First-principles data

Crystal	Symmetry	System	measured	Method	Remark	Result
rhombohedral InCu3O2	R-3m	under an applied pressure of 15 GPa	-	PBEsol	doubtful	lattice constant c 9.585 angstrom; smallest first-neighbour distance of oxygen 1.816 angstrom; maximum first-shell O–neighbour separation r_max 1.816 angstrom
tetragonal Ga2MoWO8F2	P-4m2	uniaxial strain ε = -1.6% along [100]	-	HSE06	-	lattice constant c 4.111 angstrom; D_calc 5.239 g/cm^3; mean nearest-neighbor separation 1.794 angstrom; smallest first-neighbour distance of fluorine 1.895 angstrom; maximum first-shell F–neighbour separation r_max 2.216 angstrom; mean transverse normal strain 0.992 %
monoclinic Ca4Cl5F3	Pm	-	-	r²SCAN	doubtful: two programs disagree under PBEsol	lattice constant c 8.995 angstrom
CoSnF6	R-3	-	a = 5.211, c = 13.933 Å (diffraction)	PBEsol	-	lattice constant c 13.77 angstrom; D_calc 4.452 g/cm^3; mean nearest-neighbor separation 1.992 angstrom; mean F–neighbor distance (2 nearest neighbors) 2.001 angstrom
rhombohedral Mg3ZnO4	R-3m	uniaxial strain ε = -1.6% along [1-100]	-	r²SCAN	-	lattice constant c 29.26 angstrom; D_calc 4.523 g/cm^3; mean nearest-neighbor separation 2.077 angstrom; smallest first-neighbour distance of zinc 2.107 angstrom; maximum first-shell Zn–neighbour separation r_max 2.143 angstrom; mean transverse normal strain 0.358 %
rhombohedral Cd3Zn2S4Se	R3m	uniaxial strain ε = -0.5% along [11-20]	-	HSE06	-	lattice constant c 50.35 angstrom; D_calc 4.710 g/cm^3; mean nearest-neighbor separation 2.449 angstrom; smallest first-neighbour distance of zinc 2.339 angstrom; maximum first-shell Zn–neighbour separation r_max 2.443 angstrom; mean transverse normal strain 0.157 %
rhombohedral Lu2RuNi3	R-3m	(10-10) biaxial strain, ε = -3.6%	-	r²SCAN	-	lattice constant c 12.22 angstrom; D_calc 11.98 g/cm^3; mean nearest-neighbor separation 2.574 angstrom; smallest first-neighbour distance of ruthenium 2.486 angstrom; maximum first-shell Ru–neighbour separation r_max 2.502 angstrom; strain along the (10-10) plane normal 3.931 %
orthorhombic CaBaTi2O6	Amm2	-	-	r²SCAN	doubtful: two programs disagree under PBEsol	lattice constant c 8.511 angstrom
Ga3Al2N4P	R3m	+1% biaxial strain in the (10-10) plane	-	r²SCAN	-	lattice constant c 41.15 angstrom; D_calc 4.593 g/cm^3; mean nearest-neighbor separation 1.966 angstrom; smallest first-neighbour distance of nitrogen 1.904 angstrom; maximum first-shell N–neighbour separation r_max 1.996 angstrom; strain along the (10-10) plane normal -0.675 %
kesterite copper zinc tin selenide	-	(100) biaxial strain, ε = +0.5%	Cu2ZnSnSe4 (tetragonal, I-4): density = 5.671 g/cm³ (single crystal, grown by Bridgman method, X-ray density); unstrained Cu2ZnSnSe4 (tetragonal, I-4): c = 11.338 Å	r²SCAN	-	lattice constant c 11.44 angstrom; D_calc 5.613 g/cm^3; mean nearest-neighbor separation 2.443 angstrom; smallest first-neighbour distance of tin 2.587 angstrom; maximum first-shell Sn–neighbour separation r_max 2.587 angstrom; strain along the (100) plane normal -0.620 %
wurtzite cadmium monoxide	P63mc	(10-10) biaxial strain, ε = +4.5%	unstrained CdO (rock-salt, Fm-3m): density = 8.15 g/cm³	r²SCAN	-	lattice constant c 5.879 angstrom; D_calc 6.450 g/cm^3; mean nearest-neighbor separation 2.207 angstrom; smallest first-neighbour distance of oxygen 2.207 angstrom; maximum first-shell O–neighbour separation r_max 2.225 angstrom; strain along the (10-10) plane normal -6.838 %
triclinic InFeF6	P-1	uniaxial strain ε = -0.5% along [11-20]	-	HSE06	-	lattice constant c 5.605 angstrom; D_calc 3.967 g/cm^3; mean nearest-neighbor separation 1.950 angstrom; smallest first-neighbour distance of fluorine 1.932 angstrom; maximum first-shell F–neighbour separation r_max 2.076 angstrom